Simulation summary

1. trigonal ScInSe$_{3}$ [P3m1]: r2SCAN+D3(BJ) theoretical band gap 1.36 eV
2. NbTeSe, two-dimensional (2D) nanosheet: GGA-PBEsol density of states within about 0.2 eV of the Fermi level 0.723 states/eV per atom
3. orthorhombic Nb$_{3}$AsP$_{2}$ [Imm2]: GGA-PBE volume 16.5 Å³ per atom
4. rhombohedral B$_{2}$NSb [R3m]: GGA-PBEsol theoretical band gap 0.00 eV
5. ScAlN2 [P3m1], at 20 GPa: r2SCAN meta-GGA hole mass (harmonic mean over directions) 0.419 m_e
6. Ge2SSe3 [C2]: SevenNet-0 (machine-learned potential) shear modulus (Hill average) 8.21 GPa, Young's modulus (Hill average) 20.78 GPa
7. hexagonal LuH$_{3}$O$_{3}$ [P6$_{3}$]: HSE06@PBE theoretical band gap 5.79 eV
8. Cd3S2Se [Cm], -2.25% biaxial strain in the (100) plane: MACE-MPA-0 (machine-learned potential) volume 27.0 Å³ per atom
9. ScInP2 [P4/mmm]: r2SCAN meta-GGA formation energy -0.82 eV per atom
10. monoclinic ordered Ga$_{0.75}$Al$_{0.25}$N [Cm]: r2SCAN+rVV10 mean electron effective mass 0.22 electron masses
11. trigonal ordered Mg$_{0.5}$Zn$_{0.5}$O [P3m1], (0001)-plane biaxial strain: +1%: GGA-PBE lowest optical phonon at the zone centre (negative if imaginary) 131.7 cm⁻¹, mean electronic relative permittivity 3.793, long-wavelength refractive index (mean over directions) 1.948
12. TiAu2 [I4/mmm]: GGA-PBEsol volume 16.4 Å³ per atom [experimental value: volume 16.74 Å³/atom (diffraction)]
13. SnTeO5 [Amm2], on the lattice of SnWO5: GGA-PBEsol mean distance to the nearest neighbour 1.916 Å, mean distance from the Te site to its 6 nearest neighbours 1.930 Å
14. rhombohedral Ba$_{2}$BiTaO$_{6}$ [R$\bar{3}$]: DFT-LDA theoretical band gap 2.47 eV [experimental value: Ba2BiTaO6 (R-3): band gap 3.2 eV (film, 40 nm, optical absorption)]
15. hexagonal TaP [P$\bar{6}$m2]: WC density of states within about 0.2 eV of the Fermi level 0.150 states/eV per atom, mean Fermi velocity 4.152 10⁵ m/s
16. monoclinic Ga$_{6}$Al$_{2}$NP$_{7}$ [Pm]: GFN1-xTB (tight binding) bulk modulus 70 GPa
17. orthorhombic ordered HfGe$_{0.5}$Si$_{0.5}$Te$_{4}$ [Pmmm]: r2SCAN meta-GGA density 6.550 g/cm³, mean distance to the nearest neighbour 2.791 Å, lattice constant a 4.144 Å, lattice constant b 9.505 Å, lattice constant c 9.518 Å, mean distance from the Hf site to its 6 nearest neighbours 2.833 Å
18. hexagonal ReWS$_{4}$ [P$\bar{6}$m2]: PBE+D3(BJ) density 8.038 g/cm³, mean distance to the nearest neighbour 2.402 Å, lattice constant a 3.148 Å, lattice constant c 12.00 Å, mean distance from the Re site to its 6 nearest neighbours 2.397 Å
19. Ba2RuNbO6 [Pmmm]: GGA-PBEsol (remark: doubtful) density of states within about 0.2 eV of the Fermi level 0.328 states/eV per atom, spin polarisation near the Fermi level -18.43 %, largest spin moment on one atom 0.704 μB
20. monoclinic HfPdSe$_{4}$ [P2/m]: rev-vdW-DF2 shortest distance from Pd to its first shell of neighbours 2.551 Å, longest distance from Pd to its first shell of neighbours 2.612 Å
21. hexagonal TaWS$_{4}$ [P$\bar{6}$m2], +0.8% uniaxial strain parallel to [11$\bar{2}$0]: optB88-vdW density of states within about 0.2 eV of the Fermi level 0.399 states/eV per atom, energy relative to the unstrained cell 0.683 meV/atom, uniaxial stress, positive in tension 1.500 GPa
22. hexagonal SnS [P6$_{3}$/mmc]: r2SCAN+rVV10 formation energy -0.39 eV per atom [experimental value: SnS (Pnma): formation enthalpy -100 kJ/mol, or -0.518 eV/atom (298 K)]
23. Cd3CoNiO6 [R-3c]: PBE+U largest spin moment on one atom 1.440 μB
24. MgZn5Se6 [Pmm2]: PET-OMAD-S (machine-learned potential) lowest optical phonon at the zone centre (negative if imaginary) 41.83 cm⁻¹
25. Cu3Au-type NiPt$_{3}$, (110)-plane biaxial strain: -3.6%: GGA-PBE volume 14.2 Å³ per atom
26. rhombohedral CoCu [R$\bar{3}$m], +0.75% uniaxial strain parallel to [11$\bar{2}$0]: GGA-PBE density of states within about 0.2 eV of the Fermi level 0.941 states/eV per atom, mean Fermi velocity 3.518 10⁵ m/s, spin polarisation near the Fermi level -64.15 %, largest spin moment on one atom 1.607 μB, energy relative to the unstrained cell 0.440 meV/atom, uniaxial stress, positive in tension 1.586 GPa
27. cubic Ba$_{2}$ZnTeO$_{6}$ [Fm$\bar{3}$m], (001)-plane biaxial strain: -2%: GGA-PBEsol lowest optical phonon at the zone centre (negative if imaginary) 72.79 cm⁻¹
28. m-ZrO$_{2}$, P = 7.5 GPa: GGA-PBEsol volume 11.1 Å³ per atom [experimental value: ZrO2 (P21/c) at ambient pressure: volume 11.73 Å³/atom (298 K, diffraction)]
29. trigonal ordered InP$_{0.75}$Sb$_{0.25}$ [P3m1]: PET-OMat-S (machine-learned potential) formation energy -0.16 eV per atom
30. trigonal ordered Sc$_{0.5}$Ga$_{0.25}$Al$_{0.25}$N [P3m1], (0001)-plane biaxial strain: -3%: LAK theoretical smallest direct gap 3.563 eV
31. rhombohedral Rb$_{2}$Sn$_{2}$O$_{3}$ [R$\bar{3}$m], (0001)-plane biaxial strain: +0.5%: GGA-PBE (remark: doubtful: the differences between the cells may be largely numerical noise or rounding) hole mass (harmonic mean over directions) 0.253 m_e
32. TiMoTe$_{4}$, two-dimensional (2D) nanosheet, uniaxial strain ε$_{xx}$ = -2%, x ∥ shortest lattice vector: rev-vdW-DF2 density of states within about 0.2 eV of the Fermi level 0.623 states/eV per atom